Calculated properties

## NaAlSi, slab model of the (100) surface, thickness ≈ 8 Å, Zn substituted for the outermost Al
DFT (LDA) results
calculated VBM–CBM gap: 0.00 eV

## Pb3Se2Te (Immm)
HSE03 results
calculated VBM–CBM gap: 0.75 eV

## Pt3Au2Ag (010) surface (Amm2), 8.3 Å thick layer
r2SCAN+D3(BJ) results
calculated VBM–CBM gap: 0.00 eV

## ilmenite-type potassium metaantimonate (10-11) surface, 18.2 Å thick layer
r2SCAN+D3(BJ) results
calculated VBM–CBM gap: 3.21 eV

## 3C-carborundum
DFT-PBE results
calculated VBM–CBM gap: 1.37 eV
measured: band gap = 2.39 eV (3C)

## CuPt-ordered In0.5Ga0.5P
HSE06@PBE results
calculated VBM–CBM gap: 1.45 eV
measured: band gap = 1.8 eV (CuPt-ordered, 298 K, spontaneously ordered sample, approximate value)

## BiTeCl (bismuth tellurium chloride) (P6_3mc), ultrathin sheet, 1L
HSE06@PBE results
calculated VBM–CBM gap: 2.49 eV
measured: BiTeCl (P63mc): band gap = 0.77 eV (an absorption edge that doping may raise slightly, at 5 K, by infrared transmission, on thin flakes)

## NaCl (common salt)
DFT (LDA) results
calculated VBM–CBM gap: 4.78 eV
measured: band gap = 8.6 eV (298 K)

## InSn3 (Fm-3m)
PBE+D3 results
calculated VBM–CBM gap: 0.00 eV

## Si2CGe (Pmn2_1)
PBE+D3(BJ) results
remark: doubtful: so small a gap may close between the k-points
calculated VBM–CBM gap: 0.03 eV

## ordered NbAs0.875P0.125 (P1)
DFT-PBEsol results
calculated VBM–CBM gap: 0.00 eV

## rock-salt potassium hydride (110) surface, 11.9 Å thick layer
DFT-HSE06 results
calculated VBM–CBM gap: 3.27 eV

## wurtzite boron monoarsenide (P6_3mc)
HSE06@PBE results
calculated VBM–CBM gap: 1.76 eV
measured: BAs (zincblende, F-43m): band gap = 1.82 eV

## Cs4BiNbCl12 (R-3m)
HSE06@PBE results
calculated VBM–CBM gap: 1.88 eV

## GeSi3 (C2/m)
GW (G0W0 from PBE) results
calculated VBM–CBM gap: 0.93 eV

## Janus SnSSe (P3m1)
PBE+D3(BJ) results
calculated VBM–CBM gap: 0.76 eV
measured: SnSSe (alloy, P-3m1): band gap = 1.59 eV (nanostructure, diffuse reflectance)

## 2H-molybdenum(IV) telluride (P6_3/mmc), ultrathin sheet, 3 layers thick
HSE03 results
calculated VBM–CBM gap: 1.21 eV
measured: MoTe2 (P63/mmc): optical gap = 1.1 eV (nanostructure, 1 layer, absorption spectrum)

## NbMoS4 (Pmma), ultrathin sheet, 2 layers thick
PBE+D3(BJ) results
calculated VBM–CBM gap: 0.00 eV

## GeSiCSn (R3m), (11-20) surface, 7.4 Å film
DFT-PBEsol results
remark: doubtful: the gap is so narrow that the bands may be crossed or inverted
calculated VBM–CBM gap: 0.14 eV

## Lu2Si2O7 (lutetium disilicate) (C2/m), (110) surface, 10.6 Å thick layer
DFT-HSE06 results
calculated VBM–CBM gap: 5.77 eV
measured: bulk Lu2Si2O7 (C2/m): optical gap = 7.15 eV (10 K, exciton peak in synchrotron VUV luminescence excitation)

## Y2Sc2InN5 (110) surface (I4/mmm), 7.1 Å thick layer
DFT (LDA) results
calculated VBM–CBM gap: 0.84 eV

## LiSrSbS3 (P2_1/c)
HSE06@PBE results
calculated VBM–CBM gap: 2.32 eV

## Li2MgPb (P63/mmc), (0001) surface, 4.3 Å film
DFT-PBE results
calculated VBM–CBM gap: 0.28 eV

## rock-salt KCl (Fm-3m), (001) surface, 15.6 Å film
DFT-PBEsol results
calculated VBM–CBM gap: 5.05 eV
measured: bulk KCl (NaCl structure, Fm-3m): band gap = 8.5 eV (approximate value)

## ordered InSe0.5S0.5 (R3m), ultrathin sheet, 4 layers thick
PBE+D3(BJ) results
calculated VBM–CBM gap: 0.76 eV

## FeGeNi4O8 (F-43m)
DFT-PBEsol results
remark: not the ground state
calculated VBM–CBM gap: 0.00 eV

## Ge2BiSb3Te8 (Pm), ultrathin sheet, 1L
HSE06@PBE results
calculated VBM–CBM gap: 0.69 eV

## AlSb (aluminium antimonide), (110) surface, 17.4 Å thick layer
DFT (LDA) results
calculated VBM–CBM gap: 0.62 eV
measured: bulk AlSb (sphalerite, F-43m): band gap = 1.6 eV (298 K)

## GaInO3 (R-3)
DFT-r2SCAN results
calculated VBM–CBM gap: 2.10 eV
measured: GaInO3 (β-Ga2O3 type, C2/m): band gap = 3.3 eV (approximate)

## TaWCN (Cm)
DFT-PBEsol results
calculated VBM–CBM gap: 0.00 eV

## MgGeN2 (magnesium germanium nitride) (P3m1), (11-20) surface, 12.8 Å thick layer
PBE0@PBE results
calculated VBM–CBM gap: 2.63 eV
measured: MgGeN2 (Pna21): band gap = 4.28 eV (film, optical transmittance)

## B2 RhAl (Pm-3m)
DFT-PBE results
calculated VBM–CBM gap: 0.00 eV